When MnFe2Al3 (Cmmm, orthorhombic) is calculated with DFT (PBEsol), the density of states within about 0.4 eV of the Fermi level is 0.946 states/eV per atom, the spin polarisation near the Fermi level is 15.62 %, the highest zone-centre vibration of the computed cell is 404.3 cm⁻¹ and the largest spin moment on one atom is 1.913 μB.

When SrSnP2O8 (C2/m, monoclinic) is calculated with BLYP+U, the mean electronic relative permittivity is 2.855 and the long-wavelength refractive index (mean over directions) is 1.690.

We ran PBEsol+DMFT on TaVTi4Ga2 (I4/mmm) (+1% biaxial strain in the (001) plane) and found that its largest lasting moment of a d shell in the paramagnet is 1.372 μB, its largest instantaneous moment of a d shell is 2.244 μB and its mass enhancement of the quasiparticles is 1.716.

We ran DFT (r2SCAN) on LiYF4 (P4/mmm) and found that its formation energy is -3.99 eV/atom.

We ran DFT (r2SCAN) on CaVPt2Sn (I-4m2, tetragonal) and found that its lowest optical phonon at the zone centre (negative if imaginary) is 79.45 cm⁻¹.

We ran GAM on Rb4BeAs2 (R-3m, rhombohedral) and found that its calculated band gap is 0.56 eV.

We ran DFT (r2SCAN) on Ti3MoIr2 (Cmmm, orthorhombic) (+0.5% biaxial strain in the (001) plane) and found that its lattice constant a is 4.421 Å, its lattice constant b is 13.22 Å, its lattice constant c is 3.089 Å, its density is 11.48 g/cm³, its mean distance to the nearest neighbour is 2.675 Å and its shortest distance from Ti to its first shell of neighbours is 2.652 Å.

When W6MoSn (Pm-3, cubic) is calculated with hybrid DFT (HSE06), the volume is 16.3 Å³/atom.

We ran DFT (r2SCAN) on NbRhNi2 (P4/mmm, tetragonal) and found that its formation energy is -0.37 eV/atom.

When Cu3Au-type NbIr3 (+2% uniaxial strain along [111]) is calculated with DFT (PBEsol), the volume is 14.8 Å³/atom. When unstrained NbIr3 (Pm-3m) is measured, the volume is 14.72 Å³/atom (diffraction).

We ran DFT (PBEsol) on AlB2-type YB2 (P6/mmm) and found that its resistivity at 300 K is 12.7 μΩ cm. When it is measured, the resistivity is 39 μΩ cm (298 K).

When MgZn2S2Te (P3m1, trigonal) is calculated with AM05, the volume is 23.4 Å³/atom.

We ran DFT (PBEsol) on CaYPd4Al2 (P-6m2, hexagonal) and found that its calculated band gap is 0.00 eV.

We ran GW (G₀W₀@HSE06) on Ca2SnGeSe4 (P2/m, monoclinic) and found that its calculated smallest direct gap is 1.732 eV.

When rock-salt TaC (+1.5% uniaxial strain along [111]) is calculated with DFT (PBEsol), the density of states within about 0.2 eV of the Fermi level is 0.311 states/eV per atom, the mean Fermi velocity is 9.504 10⁵ m/s, the energy relative to the unstrained cell is 3.237 meV/atom and the uniaxial stress, positive in tension is 6.546 GPa.

When Au2HgSnSeTe3 (Cm) is calculated with DFT (PBEsol), the calculated band gap is 0.00 eV.

When AuGa5Te8 (P-42m, tetragonal) is calculated with DFT (r2SCAN), the volume is 31.1 Å³/atom.

We ran hybrid DFT (HSE06) on ScIn2AlO6 (C2/m, monoclinic) and found that its lattice constant a is 9.264 Å, its lattice constant b is 5.454 Å, its lattice constant c is 5.163 Å, its density is 6.008 g/cm³, its mean distance to the nearest neighbour is 1.958 Å and its β of the conventional cell is 122.6 °.

When ScPdAuZn (F-43m, cubic) is calculated with DFT (PBEsol), the volume is 16.2 Å³/atom.

When CdInPSe (R3m, rhombohedral) is calculated with r2SCAN+D3(BJ)-ATM, the volume is 26.9 Å³/atom.

We ran SevenNet-0 (machine-learned potential) on B3GaP4 (P3m1, trigonal) and found that its lowest optical phonon at the zone centre (negative if imaginary) is 87.13 cm⁻¹.

When Cs2AuCl (Cmcm, orthorhombic) (-1.2% biaxial strain in the (001) plane) is calculated with PET-OMat-S+D3(BJ) (machine-learned potential), the volume is 40.6 Å³/atom.

We ran MS-PBEl on NbRh3Al2 (P4/mmm, tetragonal) and found that its formation energy is -0.98 eV/atom.

We ran mBEEF on Sr2GaSi3 (Pmm2, orthorhombic) and found that its volume is 23.4 Å³/atom.

When YAlN2 (P2/m) is calculated with DFT (r2SCAN), the formation energy is -1.40 eV/atom.

We ran DFT (r2SCAN) on Co2Cu2Al (I4/mmm, tetragonal) (remark: doubtful: it relaxed to a cell whose proportions differ from the given one's by over 8%) and found that its elastic constant C13 is 151.4 GPa, its elastic constant C33 is 160.7 GPa, its elastic constant C44 is 139.2 GPa, its largest spin moment on one atom is 1.597 μB, its Poisson's ratio (Hill average) is 0.330 and its longitudinal speed of sound in a polycrystal is 5.589 km/s.

We ran DFT-LDA on MgYGaGe2 (P3m1) and found that its volume is 20.7 Å³/atom.

We ran DFT (PBEsol) on Fe3Ir (Pm-3n) and found that its density of states within about 0.2 eV of the Fermi level is 1.270 states/eV per atom, its spin polarisation near the Fermi level is -2.58 %, its shear modulus (Hill average) is 88.03 GPa, its Young's modulus (Hill average) is 227.6 GPa, its elastic constant C11 is 373.7 GPa and its elastic constant C12 is 87.50 GPa.

We ran SevenNet-0 (machine-learned potential) on Nb2VCu (Ama2, orthorhombic) and found that its bulk modulus is 177 GPa.

We ran DFT (PBEsol) on MgMoAu2 (P4/mmm, tetragonal) (remark: doubtful) and found that its density of states within about 0.2 eV of the Fermi level is 0.504 states/eV per atom.

We ran r2SCAN+SOC on WFe2Ni (P4/mmm, tetragonal) and found that its density of states within about 0.2 eV of the Fermi level is 0.523 states/eV per atom, its largest spin moment on one atom is 1.725 μB and its largest orbital moment on one atom, in size is 0.056 μB.

When ordered Mg0.25Cd0.75O (P-43m, cubic) is calculated with hybrid DFT (HSE06), the calculated band gap is 1.83 eV.